Computed values

Q: What does PBEsol+DMFT give for MnCo3Al2 (P4/mmm)?
A: The largest local d moment surviving at long times in the paramagnet is 3.208 Bohr magnetons and the max. instantaneous d moment is 3.441 Bohr magnetons.

Q: What does TM give for InB3AsSb3 (Amm2) (remark: doubtful)?
A: The optical constant k at λ = 589 nm is 0.483.

Task: estimate the rVV10 result for C6H8Cl6Cu2N4 (P-1) (-0.8% biaxial strain in the (001) plane) (remark: not the ground state).
Answer: atomic volume 12.9 Å³ per atom
Experimentally, unstrained C6H8Cl6Cu2N4 (P-1) has a volume of 13.16 Å³/atom (293 K, diffraction).

Task: estimate the HSE12s result for La4PtCu2Pd (Pmm2).
Answer: mean density of states in a window of roughly ±0.2 eV centred on EF 0.798 states/eV per atom